Computed values

compound; space group; system; theory; cell volume per atom [Å³/atom]; experimental value
In3PAsSb; P3m1; -; PET-OMat-S (machine-learned potential); 31; -
Cu2NiSe3; P-6m2; at 6 GPa; DFT (PBE); 19; -
Y3Si2F; P-4m2; -; PET-MAD-S 1.6 (machine-learned potential); 24; -
Ta3Nb3As2P4; Cm; -3% biaxial strain in the (001) plane; DFT (PBE); 16; -
WCo2Si; Fm-3m; -; SevenNet-l3i5 (machine-learned potential); 12; -
ordered PbHgS1.5Se0.5; P3m1; P = 4.5 GPa; PET-OMat-S (machine-learned potential); 29; -
PtGe; P213; -; DFT (PBEsol); 16; PtGe (Pnma): volume = 16.14 Å³/atom (diffraction)
ordered Zr0.75Ti0.25S2; Amm2; -; DFT (PBEsol); 19; -
double perovskite Cs2AgInBr6; -; -; DFT (PBEsol); 33; -
In3Ga3Al2As8; P3m1; -2.4% biaxial strain in the (0001) plane; DFT (PBE); 25; -
Ga3Al3N5As; Cm; -; PET-OMAD-S (machine-learned potential); 13; -
IrRh2Al3; C2/m; (001) in-plane biaxial strain of -1.2%; PET-OMat-S (machine-learned potential); 13; -